First-principles data

At the revTPSS level, Ni2VGa (Fm-3m) shows a volume of 12 Å³ per atom. Experiment gives it a volume of 12.23 Å³/atom (diffraction).
At the rVV10 level, Cu3Mg(OH)6Cl2 (P-3m1) shows a volume of 11 Å³ per atom. Measurements on Cu3Mg(OH)6Cl2 (P-3m1) find a volume of 10.88 Å³/atom (293 K, diffraction).